## YbZnSi (space group P63/mmc)
r²SCAN results
volumetric mass density: 7.59 g/cm3
energy relative to competing phases: -37 meV/atom
cohesion energy: 3.31 eV per atom
D(EF): 0.53 per eV per atom

## Sc2Ni2In (space group P4/mbm, No. 127)
r²SCAN results
volumetric mass density: 6.34 g/cm3
energy relative to competing phases: 14 meV/atom
cohesion energy: 4.48 eV per atom
D(EF): 0.52 per eV per atom

## Cs3LaOBr4 (space group Cmmm)
r²SCAN results
V/N: 36.7 A^3/atom

## Na2Nb4O11 (space group C2, No. 5)
r²SCAN results
V/N: 12.8 A^3/atom
experiment: Na2Nb4O11 (C2/c): volume = 12.01 Å³/atom (diffraction)

## Pd3Ag5Cd8 (space group Pm-3m, No. 221)
r²SCAN results
volumetric mass density: 10.14 g/cm3
energy relative to competing phases: 6 meV/atom
cohesion energy: 2.41 eV per atom
D(EF): 0.30 per eV per atom

## Sr2IrH4 (space group I4/mmm, No. 139)
r²SCAN results
electron-phonon resistivity at 300 K: 24.3 μΩ cm

## YTaC2 (space group R-3m, No. 166)
r²SCAN results
r2SCAN square-wire resistivity ρ (w = 8 nm, T = 300 K): 66.0 μΩ cm

## LiHS (space group Ama2, No. 40)
r2SCAN+rVV10 results
volumetric mass density: 1.44 g/cm3
energy relative to competing phases: -27 meV/atom
cohesion energy: 3.21 eV per atom
experiment: LiHS (P42/mmc): density = 1.38 g/cm³

## Cs2AgBiCl6 double perovskite
HSE06 results
calculated energy gap: 2.76 eV
experiment: band gap = 2.77 eV (elpasolite (double perovskite), powder, indirect)

## TaSe2 (space group C2/m)
r²SCAN results
magnetic moment: 0.00 μB/atom

## MgPdAs (space group F-43m), wavelength: 633, thickness: 10
PBEsol results
minimum principal-axis plasma energy ħω_p,min: 5.86 eV
spectral reflectance at 633 nm: 42 %
quasi-static Q_LSPR (−ε1/ε2) at 633 nm: 0.40
lightness index L*: 58
colour coordinate a*: 20
b* component in CIE L*a*b* color space: -8

## Cs3ScGe3Cl12 (space group R3m, No. 160)
a learned potential, harmonic, on a structure that the potential relaxed and DFT didn't results
lowest Γ-point optical phonon frequency from a machine-learned potential (negative if imaginary): 21 cm-1
MLIP highest zone-center phonon frequency without the non-analytical correction: 337 cm-1
lowest vibrational wavenumber among modes that double the unit cell (machine-learned force field, negative when imaginary): 11 cm-1
MLIP minimum phonon frequency ω_min (negative if imaginary, otherwise 0): 0 cm-1
upper limit of the phonon spectrum predicted by an ML potential: 351 cm-1
mean phonon frequency ⟨ω⟩ (MLIP): 126 cm-1

## TlMg2TaO6 (space group R3, No. 146)
r²SCAN results
enthalpy of formation: -2.48 eV per atom

## HgGa2Te2Cl4 (space group P2/m, No. 10)
optB86b-vdW results
magnetic moment: 0.00 μB/atom

## Mg2Pt4Si (space group P4/mmm)
r²SCAN results
energy relative to competing phases: 47 meV/atom
D(EF): 0.25 per eV per atom

## ZnTiN2 (space group Pna21)
r²SCAN results
largest principal effective mass of holes: 9.06 mₑ
VB1–VB2 splitting at the VBM: 0.08 eV
minimum CB to CB+1 separation ΔE_min around the CBM: 0.17 eV
minimum splitting between the top two valence bands near the VBM: 0.00 eV